Crystal & Symmetry & Case & Theory & Mean atomic volume [Å3/atom] & experiment \\
\hline
monoclinic S & C2/c, No. 15 & - & HSE06+D3 & 27.1 & volume = 25.31 Å³/atom (163 K, diffraction) \\
SrMnNiGe2 & F222 & I-4m2 order & DFT (r2SCAN) & 18.8 & - \\